* α-germanium(II) telluride [R3m], (11-20) facet, 6.3 Å film: DFT (LDA) ionization potential 5.06 eV
* ordered Bi2S1.5Te1.5 [Cm], 2D sheet, 2 layers: DFT (LDA) (remark: doubtful) ionization potential 4.86 eV
* calcium difluoride [Fm-3m], (111) facet, 15.9 Å film: HSE06@PBE ionization potential 9.86 eV; vs observed: CaF2 (Fm-3m): ionisation energy = 11.96 eV (printed as work function, counted from valence band top)
* ordered AlTe0.5Se0.5, 2D sheet: DFT-PBE (remark: doubtful) ionization potential 5.32 eV
* Ge6SiC [P3m1], (11-20) facet, 7.7 Å film: DFT-PBE ionization potential 4.37 eV
* monoclinic gallium sesquioxide, (100) facet, 11.9 Å film: DFT-PBE ionization potential 7.02 eV
* zincite (zinc monoxide), (10-10) facet, 5.7 Å film: HSE06@PBE ionization potential 7.40 eV; vs observed: ionisation energy = 7.82 eV ((10-10) face)
* Al6As5P [P31m], (10-10) facet, 18.1 Å film: DFT-HSE06 ionization potential 5.83 eV
* Sc2AlN3 [P-3m1], (10-10) facet, 5.4 Å film: DFT-PBEsol ionization potential 5.00 eV
* wurtzite gallium monophosphide, (10-10) facet, 13.3 Å film: HSE06@PBE ionization potential 5.64 eV; vs observed: GaP (F-43m): ionisation energy = 5.86 eV
* GaPSe4 [I-4], (100) facet, 12.0 Å film: DFT-PBE ionization potential 5.84 eV
* rock-salt silver monochloride [Fm-3m], (001) facet, 16.9 Å film: DFT-PBEsol ionization potential 5.44 eV; vs observed: AgCl (Fm-3m): ionisation energy = 7.55 eV (UPS)
* iron arsenide sulfide [P21/c], (010) facet, 14.0 Å film: DFT-PBE (remark: doubtful) ionization potential 4.70 eV
* indium(II) sulfide [P63/mmc], 2D sheet, 4 layers: PBE0@PBE ionization potential 6.67 eV
* GST225 [Cm], (010) facet, 12.0 Å film: DFT-r2SCAN ionization potential 4.64 eV
* ordered GeS0.5Se0.5 [P21/m], 2D sheet, 1 layer: DFT (LDA) ionization potential 4.87 eV; vs observed: GeS0.5Se0.5 (alloy, Pnma): ionisation energy = 5.6 eV (XPS)
* ditantalum pentoxide [Pmmn], (010) facet, 19.7 Å film: revPBE ionization potential 5.22 eV
* FePdSi2 [P21], (001) facet, 4.7 Å film: DFT (LDA) (remark: doubtful) ionization potential 5.01 eV
* tin(IV) oxide [P3121], (0001) facet, 6.3 Å film: DFT-HSE06 ionization potential 9.04 eV; vs observed: SnO2 (rutile, P42/mnm): ionisation energy = 8.5 eV
* TiSnSe4 [P21/m], 2D sheet, 1 layer: PBE+D3(BJ) ionization potential 5.49 eV
* In5GaSe6 [Cm], 2D sheet, 2 layers: DFT (LDA) (remark: doubtful) ionization potential 5.54 eV
* Ga2S2Se [Imm2], (100) facet, 7.5 Å film: PBEsol+D3(BJ) ionization potential 6.16 eV
* wurtzite indium monoantimonide, (11-20) facet, 6.9 Å film: WC ionization potential 4.86 eV; vs observed: InSb (F-43m): ionisation energy = 4.77 eV
* orthorhombic GeS [Pnma], sheet, 2 layers: DFT (LDA) ionization potential 5.03 eV; vs observed: GeS (orthorhombic (GeS-type, Pnma)): ionisation energy = 5.7 eV (photoemission)